Computed values

Compound	Space group	Case	observed	Theory	Remark	Volume [Å^3/atom]
tetragonal Al2YLaO6	I-42m	at 1.5 GPa	-	SCAN	-	10
cubic SnNi4Lu	F-43m	+1% (001) biaxial strain	unstrained SnNi4Lu (F-43m): volume = 14.18 Å³/atom (diffraction)	CHGNet 0.3.0 (machine-learned potential)	-	14
hexagonal AlTaTi2C2	P6_3/mmc	-2.4% (0001) biaxial strain	-	DFT-PBEsol	-	12
BN	F-43m	-	volume = 5.91 Å³/atom (diffraction)	non-SCC DFTB (tight binding)	-	6
tetragonal VInBa2O6	P4/mmm	-	-	PET-MAD-S 1.6 (machine-learned potential)	-	14
tetragonal B2AsSb	P-4m2	-	-	DFT-r2SCAN	-	16
orthorhombic NiCo2Ti3Si3	Amm2	+2.25% (001) biaxial strain	-	SevenNet-l3i5 (machine-learned potential)	-	13
hexagonal TaN	P6_3/mmc	-	TaN (P6/mmm): volume = 11.31 Å³/atom (diffraction)	DFT-PBE	-	11
CdZnS2	P3m1	-1.2% uniaxial strain along [1-100]	-	PBE+D3(BJ)	-	22
D022 Al3Ta	-	-	volume = 15.75 Å³/atom (293 K, diffraction)	EAM (force field)	-	17
LiV2P2O8	P21	-	-	PBE+U	-	11
cubic Mg2Ge	-	-	-	revTPSS	-	21
tetragonal NaLiBr2	P4/mmm	-	-	DFT-PBE	-	24
rhombohedral In5P2As2Sb	R3m	-	-	MACE-MPA-0+D3(BJ) (machine-learned potential)	-	29
cubic Ni2CoMo	F-43m	-	-	DFT-r2SCAN	doubtful	12
orthorhombic Li6SiTe	Pmmm	-	-	DFT-PBEsol	-	25
tetragonal TeMoO6	P4/mbm	-	-	DFT-r2SCAN	-	13
monoclinic NiZr7Si8	Pm	-	-	DFT-r2SCAN	-	17
trigonal Ga3P2As	P3m1	-	-	DFT (LDA)	-	20
rhombohedral TaNaO3	R3c	-	TaNaO3 (Pnma): volume = 11.74 Å³/atom (diffraction)	DFT-PBEsol	-	12
monoclinic TiZrSe4	P2/m	+1% (100) biaxial strain	unstrained TiZrSe4 (P2/m): volume = 23.13 Å³/atom (diffraction)	DFT (LDA)	-	22
orthorhombic CrCuCs2O4	Cmc2_1	-	-	PBE+U	-	20
cubic Ru3Ir	Pm-3m	-	-	DFT-PBEsol	-	14
tetragonal Al2TiLaO6	I-42m	-	-	MACE-MPA-0+D3(BJ) (machine-learned potential)	-	10
rock salt ScN	-	-	volume = 11.46 Å³/atom (diffraction)	DFT-PBE	-	12
trigonal Si3Ge2Sn	P3m1	uniaxial strain ε = -2% along [1-100]	-	DFT-PBE	-	24
tetragonal Al2CuAg	P4mm	-	-	DFT (LDA)	-	15
trigonal CoMgO2	P3m1	-	-	PET-OMat-S (machine-learned potential)	not the ground state	12
orthorhombic ZrHf3O8	Amm2	-	-	SevenNet-l3i5 (machine-learned potential)	-	11
orthorhombic VTiO4	Pmc2_1	-	-	DFT-PBEsol	-	16
ScInGaN3	P3m1	+2.25% uniaxial strain along [1-100]	-	DFT-PBE	-	14
hexagonal GaCoZn4O7	P6_3/mmc	-	-	PBE+U	-	12